DFT results

Task: estimate the PBEsol result for Fe$_2$Co$_3$Ni$_3$ (space group Pmmm).
Answer: longest Fe bond length in the first coordination shell 2.472 Å

Task: estimate the PBE result for HgPbSe2 (space group P3m1).
Answer: heat of formation -0.29 eV per atom

Task: estimate the MACE-MPA-0 (machine-learned potential) result for B20 MnSi (space group P213) (+1% biaxial strain in the (001) plane).
Answer: average volume per atom 11.9 Å^3/atom
When unstrained MnSi (P213) is measured, the volume is 11.82 Å³/atom (diffraction).

Q: What does PBE give for Ti$_3$SiSe$_8$ (space group C2/m) (-2.4% (100) biaxial strain, out-of-plane dimension fixed)?
A: The DOS near E$_F$ (about ±0.4 eV) is 0.343 states/eV per atom.

Q: What does r2SCAN give for bct Sn (space group I4/mmm) (ε$_{biax}$ = +1.2% in the (110) plane)?
A: The cell parameter a is 3.524 Å, the unit-cell edge length c is 4.430 Å, the mass density is 7.168 g/cm3, the mean nearest-neighbour (NN) spacing is 3.309 Å, the shortest center-to-vertex distance in the Sn coordination polyhedron is 3.309 Å and the longest Sn bond length in the first coordination shell is 3.524 Å.
Experimentally, unstrained Sn (I4/mmm) has a = 3.182, c = 5.831 Å (diffraction). Experimentally, unstrained Sn (phase not stated) has a density of 7.3 g/cm³ (293 K, higher of two allotrope values).

Q: What does HSE06@PBE give for a 2D sheet of AsP (isotropic in-plane strain of -0.75%)?
A: The computed band-gap energy is 1.03 eV.

Task: estimate the PBEsol result for Nb$_2$NAsO (space group P2/m) (external pressure of 6 GPa).
Answer: DOS near E$_F$ (about ±0.2 eV) 0.490 states/eV per atom

Task: estimate the r2SCAN result for Ta3VO10 (space group Amm2) (-1.6% biaxial strain in the (001) plane).
Answer: harmonic mean of the directional hole effective masses 2.084 m0, strain-induced change in total energy 4.746 meV/atom and average in-plane normal stress (+ tensile, − compressive) -2.953 GPa

Task: estimate the PBE result for Dy$_2$CdFe$_2$Sn$_3$ (space group Cmcm).
Answer: cell parameter a 4.446 Å, b 16.73 Å and unit-cell edge length c 9.582 Å

Task: estimate the r2SCAN result for NbN (space group Fm-3m).
Answer: DOS near E$_F$ (about ±0.2 eV) 0.433 states/eV per atom and average electron speed at the Fermi level 8.988 10⁵ m/s

Task: estimate the PBEsol result for BaIn$_2$ (space group P4/nmm) (uniaxial strain ε = -1.5% along [110]) (remark: doubtful: the k-mesh, or the interpolation on it, may be too coarse).
Answer: σ (uniaxial, tension positive) -0.302 GPa

Task: estimate the r2SCAN0 result for ordered Hg$_{0.5}$Cd$_{0.5}$Se (space group P3m1) (fixed HgZnSe$_2$ cell).
Answer: computed band-gap energy 1.63 eV

Task: estimate the PET-MAD-S 1.6 (machine-learned potential) result for SnGeSi$_2$O$_8$ (space group P1) (ε$_{biax}$ = +1% in the (001) plane).
Answer: average volume per atom 15.5 Å^3/atom

Task: estimate the PW91 result for Lu$_2$ScGa$_9$ (space group P$\bar{3}$m1).
Answer: DOS near E$_F$ (about ±0.4 eV) 0.371 states/eV per atom

Q: What does PBE give for CoBC12P (space group Ima2)?
A: The heat of formation is 0.88 eV per atom.

Q: What does PBE+D3(BJ) give for Sn$_3$PtSe$_8$ (space group C2/m)?
A: The ⟨d$_{NN}$⟩ (Se site, 3-fold coordination) is 2.680 Å.